## monoclinic Al₃BNP₃ (space group Cm, #8)
PET-MAD-S 1.6 (machine-learned potential) results
G_VRH: 65.60 GPa
VRH-averaged elastic modulus E: 162.1 GPa
Poisson's ratio (Hill): 0.236
polycrystalline longitudinal sound velocity: 8.465 km/s
polycrystalline shear wave velocity: 4.979 km/s
Θ_D (elastic): 657.7 K

## AuGaSTe (space group Cc)
PET-MAD-S 1.6 (machine-learned potential) results
G_VRH: 12.40 GPa
VRH-averaged elastic modulus E: 31.81 GPa
Poisson's ratio (Hill): 0.282
polycrystalline longitudinal sound velocity: 2.458 km/s
polycrystalline shear wave velocity: 1.353 km/s
Θ_D (elastic): 151.3 K

## cubic HfMnCoSn (space group F4̄3m, #216), in the TiMnCoSn lattice
PET-OMat-S (machine-learned potential) results
G_VRH: 122.8 GPa
VRH-averaged elastic modulus E: 314.1 GPa
elastic stiffness c11: 398.5 GPa
elastic stiffness c12: 156.7 GPa
elastic stiffness c44: 124.1 GPa
Poisson's ratio (Hill): 0.279

## orthorhombic ZrNAt (space group Pmmn, #59)
vdW-DF2 results
G_VRH: 20.40 GPa
VRH-averaged elastic modulus E: 50.80 GPa
Poisson's ratio (Hill): 0.245

## monoclinic Sr₂GaSe₄ (space group P2₁/c, #14)
PET-OMat-S (machine-learned potential) results
G_VRH: 14.79 GPa
VRH-averaged elastic modulus E: 38.20 GPa
Poisson's ratio (Hill): 0.292
polycrystalline longitudinal sound velocity: 3.283 km/s
polycrystalline shear wave velocity: 1.780 km/s
Θ_D (elastic): 193.6 K

## tetragonal K₅AgO₂Te (space group P4/mmm, #123)
PET-MAD-S 1.6 (machine-learned potential) results
G_VRH: 9.93 GPa
VRH-averaged elastic modulus E: 26.23 GPa
elastic stiffness c11: 44.22 GPa
elastic stiffness c12: 10.27 GPa
elastic stiffness c13: 14.82 GPa
elastic stiffness c33: 53.13 GPa

## La2Pt2Pd2P3 (space group I-4m2)
PET-MAD-S 1.6 (machine-learned potential) results
G_VRH: 43.73 GPa
VRH-averaged elastic modulus E: 117.3 GPa
elastic stiffness c11: 189.7 GPa
elastic stiffness c12: 94.11 GPa
elastic stiffness c13: 84.62 GPa
elastic stiffness c33: 201.9 GPa

## BaCu2GaS4 (space group I-42m)
SevenNet-0 (machine-learned potential) results
G_VRH: 15.42 GPa
VRH-averaged elastic modulus E: 42.07 GPa
elastic stiffness c11: 77.63 GPa
elastic stiffness c12: 63.39 GPa
elastic stiffness c13: 38.40 GPa
elastic stiffness c33: 53.96 GPa

## rhombohedral Nb₃Ru₄Al (space group R3̄m, #166)
DFT (PBEsol) results
G_VRH: 54.62 GPa
VRH-averaged elastic modulus E: 152.8 GPa
elastic stiffness c11: 368.0 GPa
elastic stiffness c12: 204.6 GPa
elastic stiffness c13: 186.9 GPa
elastic stiffness c33: 372.3 GPa

## cubic HgTe (space group F4̄3m, #216)
Stillinger-Weber (force field) results
G_VRH: 14.42 GPa
VRH-averaged elastic modulus E: 38.86 GPa
elastic stiffness c11: 56.65 GPa
elastic stiffness c12: 35.13 GPa
elastic stiffness c44: 17.55 GPa
Poisson's ratio (Hill): 0.347
experiment: shear modulus 14.7 GPa, Young's modulus 39.4 GPa (290 K, Hill average from single-crystal stiffnesses), C11 53.6 GPa (zinc blende, 300 K), C12 38.1 GPa (zincblende, 290 K), C44 20.4 GPa (single crystal, 290 K), Poisson's ratio 0.35 (290 K, Hill average from single-crystal stiffnesses)

## tetragonal Hf₅AlRh₄ (space group P4/mmm, #123)
PET-OMat-S (machine-learned potential) results
G_VRH: 37.40 GPa
VRH-averaged elastic modulus E: 103.9 GPa
elastic stiffness c11: 195.2 GPa
elastic stiffness c12: 175.8 GPa
elastic stiffness c13: 104.9 GPa
elastic stiffness c33: 240.0 GPa

## monoclinic HgSnS (space group P2₁/m, #11)
DFT (PBEsol) results
G_VRH: 8.54 GPa
VRH-averaged elastic modulus E: 22.76 GPa
Poisson's ratio (Hill): 0.334
polycrystalline longitudinal sound velocity: 2.143 km/s
polycrystalline shear wave velocity: 1.071 km/s
Θ_D (elastic): 120.5 K

## cubic Tl₂CdZnF₆ (space group Fm3̄m, #225)
PET-MAD-S 1.6 (machine-learned potential) results
G_VRH: 24.17 GPa
VRH-averaged elastic modulus E: 65.63 GPa
elastic stiffness c11: 126.3 GPa
elastic stiffness c12: 52.38 GPa
elastic stiffness c44: 18.06 GPa
Poisson's ratio (Hill): 0.358

## orthorhombic Pt₃Ag₅ (space group Cmmm, #65)
EAM (force field) results
G_VRH: 43.60 GPa
VRH-averaged elastic modulus E: 119.0 GPa
Poisson's ratio (Hill): 0.365
polycrystalline longitudinal sound velocity: 3.703 km/s
polycrystalline shear wave velocity: 1.709 km/s
Θ_D (elastic): 229.2 K

## Ti2CrAg (space group P4/mmm)
MACE-MPA-0 (machine-learned potential) results
remark: doubtful: it relaxed to a cell whose proportions differ from the given one's by over 8%
G_VRH: 37.92 GPa
VRH-averaged elastic modulus E: 102.0 GPa
elastic stiffness c11: 177.9 GPa
elastic stiffness c12: 45.32 GPa
elastic stiffness c13: 94.65 GPa
elastic stiffness c33: 165.1 GPa

## Co5Pt2PdNi2 (space group P4/mmm)
EAM (force field) results
G_VRH: 60.84 GPa
VRH-averaged elastic modulus E: 164.9 GPa
elastic stiffness c11: 284.5 GPa
elastic stiffness c12: 122.8 GPa
elastic stiffness c13: 171.5 GPa
elastic stiffness c33: 209.8 GPa

## cubic CeNi (space group Pm3̄m, #221)
MACE-MPA-0 (machine-learned potential) results
G_VRH: 14.95 GPa
VRH-averaged elastic modulus E: 41.98 GPa
E − E(Cmcm): 81.32 meV/atom
Poisson's ratio (Hill): 0.404
polycrystalline longitudinal sound velocity: 3.327 km/s
polycrystalline shear wave velocity: 1.335 km/s

## trigonal La₂CI₂ (space group P3̄m1, #164)
SevenNet-l3i5+D3(BJ) (machine-learned potential) results
G_VRH: 13.25 GPa
VRH-averaged elastic modulus E: 34.48 GPa
elastic stiffness c11: 67.09 GPa
elastic stiffness c12: 24.04 GPa
elastic stiffness c13: 12.41 GPa
elastic stiffness c33: 40.30 GPa

## tetragonal Ti₂InGa (space group P4/mmm, #123)
PET-OMAD-S (machine-learned potential) results
G_VRH: 52.17 GPa
VRH-averaged elastic modulus E: 134.9 GPa
elastic stiffness c11: 183.8 GPa
elastic stiffness c12: 62.53 GPa
elastic stiffness c13: 80.98 GPa
elastic stiffness c33: 160.4 GPa

## Co2PtAl3 (space group Cmmm)
MACE-MPA-0 (machine-learned potential) results
remark: doubtful: it relaxed to a cell whose proportions differ from the given one's by over 8%
G_VRH: 70.41 GPa
VRH-averaged elastic modulus E: 188.3 GPa
Poisson's ratio (Hill): 0.337
polycrystalline longitudinal sound velocity: 5.770 km/s
polycrystalline shear wave velocity: 2.859 km/s
Θ_D (elastic): 409.9 K

## tetragonal Ir₈Co (space group I4/mmm, #139)
PET-OMat-S (machine-learned potential) results
G_VRH: 200.7 GPa
VRH-averaged elastic modulus E: 495.7 GPa
elastic stiffness c11: 602.1 GPa
elastic stiffness c12: 128.8 GPa
elastic stiffness c13: 205.3 GPa
elastic stiffness c33: 524.5 GPa

## rhombohedral La₄Sn₃ (space group R3̄, #148), in the La₄Zn₃ lattice
PET-OMAD-S (machine-learned potential) results
G_VRH: 26.56 GPa
VRH-averaged elastic modulus E: 73.13 GPa
elastic stiffness c11: 159.5 GPa
elastic stiffness c12: 86.08 GPa
elastic stiffness c13: 59.55 GPa
elastic stiffness c33: 163.3 GPa

## tetragonal TaNbTi₄Mo₂ (space group P4̄m2, #115)
PET-OMat-S (machine-learned potential) results
G_VRH: 29.26 GPa
VRH-averaged elastic modulus E: 82.35 GPa
elastic stiffness c11: 187.4 GPa
elastic stiffness c12: 126.9 GPa
elastic stiffness c13: 128.5 GPa
elastic stiffness c33: 186.6 GPa

## monoclinic C₇H₈N₄Te (space group P2₁, #4)
MACE-MPA-0+D3(BJ) (machine-learned potential) results
G_VRH: 6.59 GPa
VRH-averaged elastic modulus E: 17.59 GPa
Poisson's ratio (Hill): 0.335

## monoclinic In₃BAs₄ (space group Cm, #8)
SevenNet-l3i5+D3(BJ) (machine-learned potential) results
G_VRH: 16.61 GPa
VRH-averaged elastic modulus E: 43.76 GPa
Poisson's ratio (Hill): 0.318
H_V (empirical estimate): 2.508 GPa
polycrystalline longitudinal sound velocity: 3.309 km/s
polycrystalline shear wave velocity: 1.711 km/s

## orthorhombic Ta₄Au (space group Fmmm, #69)
MACE-MPA-0 (machine-learned potential) results
G_VRH: 54.92 GPa
VRH-averaged elastic modulus E: 150.9 GPa
Poisson's ratio (Hill): 0.374
polycrystalline longitudinal sound velocity: 4.020 km/s
polycrystalline shear wave velocity: 1.806 km/s
Θ_D (elastic): 230.7 K

## hexagonal Sr₃Ca₃As₄Bi₂ (space group P6̄2m, #189)
PET-OMAD-S+D3(BJ) (machine-learned potential) results
G_VRH: 23.30 GPa
VRH-averaged elastic modulus E: 59.34 GPa
elastic stiffness c11: 66.49 GPa
elastic stiffness c12: 34.05 GPa
elastic stiffness c13: 26.06 GPa
elastic stiffness c33: 88.62 GPa

## tetragonal CoPtNi₂Ag₄ (space group I4mm, #107)
EAM (force field) results
G_VRH: 49.84 GPa
VRH-averaged elastic modulus E: 134.7 GPa
elastic stiffness c11: 187.6 GPa
elastic stiffness c12: 134.5 GPa
elastic stiffness c13: 130.6 GPa
elastic stiffness c33: 190.3 GPa

## orthorhombic SrAsF (space group Cmcm, #63)
SevenNet-l3i5 (machine-learned potential) results
remark: doubtful: it relaxed to a cell whose proportions differ from the given one's by over 8%
G_VRH: 21.51 GPa
VRH-averaged elastic modulus E: 56.31 GPa
Poisson's ratio (Hill): 0.309
polycrystalline longitudinal sound velocity: 3.994 km/s
polycrystalline shear wave velocity: 2.100 km/s
Θ_D (elastic): 255.0 K

## monoclinic CsHAs₂MoO₉ (space group P2₁/c, #14)
PET-OMat-S (machine-learned potential) results
G_VRH: 12.48 GPa
VRH-averaged elastic modulus E: 30.65 GPa
Poisson's ratio (Hill): 0.228
polycrystalline longitudinal sound velocity: 3.192 km/s
polycrystalline shear wave velocity: 1.895 km/s
Θ_D (elastic): 239.0 K

## dry ice (CO₂)
rVV10 results
G_VRH: 4.81 GPa
VRH-averaged elastic modulus E: 12.61 GPa
E − E(Cmce): -7.75 meV/atom
Poisson's ratio (Hill): 0.312
experiment: Young's modulus 13.12 GPa (solid, 80 K), Poisson's ratio 0.26 (80 K)

## hexagonal FeNi₅ (space group P6̄2m, #189)
SevenNet-0 (machine-learned potential) results
G_VRH: 69.47 GPa
VRH-averaged elastic modulus E: 184.7 GPa
elastic stiffness c11: 278.3 GPa
elastic stiffness c12: 152.6 GPa
elastic stiffness c13: 108.9 GPa
elastic stiffness c33: 325.1 GPa